Simulation summary

LiNbO3-type MgTiO3 in R3c, -1% biaxial strain in the (10-10) plane by HSE => volume 10.0 Å³ per atom [expt.: unstrained MgTiO3 (R-3): volume = 10.26 Å³/atom (diffraction)]
GaAl2N3 in P63mc, +1% biaxial strain in the (0001) plane by r²SCAN => volume 10.9 Å³ per atom
Cs2NaAsBr6 in Fm-3m by GGA-PBEsol => volume 33.4 Å³ per atom
MgZnGeO4 in Cmc21 by GGA-PBEsol => volume 9.6 Å³ per atom